## Na2LiMn(CO3)(PO4) (space group P1)
r²SCAN+U results
volume: 11.5 Å³/atom

## SrY2O4 (space group Cmcm)
r2SCAN results
shear modulus: 63 GPa
Young's modulus: 163 GPa
lab value: SrY2O4 (Pnma): shear modulus = 64 GPa (polycrystal, 99% dense, ultrasonic pulse-echo); SrY2O4 (orthorhombic, Pnma): Young's modulus = 162 GPa

## MgZnS2 (space group Pna21), start: r²SCAN, carriers: holes
G0W0@r²SCAN results
hole mass by G0W0, in the lightest direction: 1.50 mₑ
hole mass by G0W0, in the heaviest direction: 1.74 mₑ
assured density-of-states mass of the holes by G0W0: 2.08 mₑ
complexity factor of the holes by G0W0: 1.4
assured complexity factor of the holes by G0W0: 1.4

## ZrSiS (space group P4/nmm), NSP calculation
r2SCAN results
volume: 17.1 Å³/atom
lab value: ZrSiS (P4/nmm): volume = 16.95 Å³/atom (diffraction)

## Ti2GeN(10-10) surface (space group P63/mmc)
r2SCAN results
surface energy: 1.47 J/m2

## Cd5SeS4 (space group P21)
r²SCAN+rVV10 results
volume: 25.7 Å³/atom

## Pr2MgGeO6 (space group P21/c)
HSE06 results
formation energy: -2.88 eV/atom

## TiSn2O4 (space group P42/mbc)
HSE06 results
complexity factor of the holes in HSE06: 3.4
hole mass in HSE06, in the lightest direction: 1.26 mₑ
hole mass in HSE06, in the heaviest direction: 1.52 mₑ
least vertical distance from the holes' band to the next, near its edge, in HSE06: 0.00 eV
assured complexity factor of the holes in HSE06: 3.4
assured density-of-states mass of the holes in HSE06: 3.03 mₑ

## SrGaTaO5 (space group C2/c), temperature: 300
Boltzmann equation in the hybrid HSE06 results
mean lattice thermal conductivity at 300 K by the Boltzmann equation in HSE06: 4.57 W/(m K)
lattice thermal conductivity in its worst direction at 300 K by the Boltzmann equation in HSE06: 3.65 W/(m K)
ratio of the best direction's lattice thermal conductivity to the worst's at 300 K by the Boltzmann equation in HSE06: 1.61
mean width of the phonons, as a share of their frequency, at 300 K by the Boltzmann equation in HSE06: 2.44 %
share of the lattice thermal conductivity that is tunnelling between modes at 300 K by the Boltzmann equation in HSE06: 9.30 %

## PbSb2O6-type CaSb2O6 (space group P-31m), temperature: 300
HSE06 results
lattice thermal conductivity along c at 300 K by the Boltzmann equation in HSE06: 5.53 W/(m K)

## TlBa2TaO6 (space group Fm-3m)
r2SCAN results
shear modulus: 67 GPa
Young's modulus: 175 GPa

## Ag2InGaS4(102) surface (space group I-42m)
r2SCAN results
surface energy: 0.42 J/m2